Calculated properties

optPBE-vdW gives YbBi2O4Cl in P4/mmm a density of states within about 0.4 eV of the Fermi level of 0.609 states/eV per atom.

HSE predicts that HfZrVN3 in Imm2 has a net moment of 0.37 μB/atom.

CHGNet 0.3.0 (machine-learned potential) predicts that perovskite BaSnO$_3$ has a shear modulus (Hill average) of 53.75 GPa, a Young's modulus (Hill average) of 140.2 GPa, a Poisson's ratio (Hill average) of 0.304, a longitudinal speed of sound in a polycrystal of 5.270 km/s, a transverse speed of sound in a polycrystal of 2.796 km/s and an elastic Debye temperature of 379.9 K. Measurements on it find a shear modulus of 99.9 GPa (polycrystal, 95% dense, ultrasonic pulse-echo), a Young's modulus of 244 GPa (powder, ultrasonic pulse-echo), a Poisson's ratio of 0.22 (cubic, ceramic), a longitudinal speed of sound of 6150 m/s (cubic, single crystal, 298 K, flux-grown), a transverse speed of sound of 3.82 km/s (polycrystal, 95% dense, 295 K, ultrasonic pulse-echo) and a Debye temperature of 522 K (cubic, ceramic, from elastic constants).

GGA-PBEsol gives a neutral V$_{\mathrm{Sb}}$ center (site 2 of 3) in Ga$_7$P$_4$Sb$_3$ in No. 8 (supercell of 42 atoms) (remark: doubtful) a net spin moment of the cell of 0.238 μB and a largest spin moment on one atom of 0.021 μB.

DFT-LDA predicts that a neutral V$_{\mathrm{F}}$ center in matlockite-type BaFCl in No. 129 (supercell of 24 atoms) (remark: doubtful: a missing or small moment may come from starting with too little spin, or none) has a net spin moment of the cell of 0.000 μB and a largest spin moment on one atom of 0.000 μB.

optB88-vdW predicts that ZrTe$_2$ (1 0 0) in No. 12 (film thickness 9.5 Å) has a density of states within about 0.2 eV of the Fermi level of 0.427 states/eV per atom.

LAK gives a neutral Si$_{\mathrm{Pt}}$ center in CoPtSi in No. 216 (supercell of 24 atoms) a density of states within about 0.4 eV of the Fermi level of 0.358 states/eV per atom.

HSE predicts that Ag substituting for Pd (11-fold site) in BaPd4B in Pnma (1 in 16) has a substitution energy of 0.78 eV.

r²SCAN predicts that the (100) surface of Ti3PdAl2 in Cmmm (9.5 Å film) has a density of states within about 0.2 eV of the Fermi level of 1.190 states/eV per atom.

DFT-LDA gives Ta$_5$Sb$_4$ in No. 87 a calculated band gap of 0.00 eV.

GGA-PBEsol predicts that the (110) surface of NbW in Amm2 (7.8 Å film) has a work function of 4.02 eV.

TASK gives Zr$_2$O$_2$TeS in No. 74 a mean electron mass of 0.43 m_e.

GGA-PBEsol gives a neutral Au vacancy in PdAu2Ag5 in Pbam (32-atom cell, from the pure elements) a defect formation energy of 1.28 eV.

HSE gives HfSnGe$_2$O$_8$ in No. 6 a calculated widest gap near the Fermi level of 3.430 eV and a calculated gap between filled and empty levels of 3.430 eV.

r2SCAN+rVV10 predicts that FeAlF$_6$ in No. 163 has a largest spin moment on one atom of 4.209 μB.

r²SCAN predicts that a neutral V$_{\mathrm{Sn}}$ center (4-fold site) in TiSn$_2$ in No. 70 (36-atom supercell, Ti-rich conditions) has a defect formation energy of 1.59 eV.

HSE12s predicts that Na$_2$Li$_2$NpO$_5$ in No. 8 has a calculated band gap of 4.36 eV.

PET-OMat-S (machine-learned potential) gives a neutral V$_{\mathrm{Se}}$ center (site 1 of 2) in In$_2$Ga$_2$S$_3$Se$_3$ in No. 5 (30-atom cell, chemical potentials of the pure elements) a defect formation energy of 1.21 eV.

BLYP predicts that a (10-10) film of Fe2Ge (about 11 Å thick) has a net moment of 1.40 μB/atom.

GGA-PBEsol predicts that NpN in Fm-3m has a volume of 13.8 Å³/atom.

HSE predicts that a neutral V$_{\mathrm{Cd}}$ center (site 2 of 4) in Cd$_4$HgSSe$_4$ in No. 44 (supercell of 30 atoms) has a calculated widest gap near the Fermi level of 1.346 eV and a calculated gap between filled and empty levels of 0.000 eV.

optB88-vdW predicts that a Cd$_{\mathrm{Fe}}$ center in D019 Fe$_3$Sn (1 out of 18) (remark: doubtful: it includes the strain energy of another functional's geometry) has a substitution energy of 1.34 eV.

GGA-PBEsol predicts that Sc$_3$Cu$_2$Al in No. 123 has a volume of 17.3 Å³/atom.

PET-OMat-S (machine-learned potential) predicts that Pb4S2SeTe in P4mm has a volume of 30.4 Å³/atom.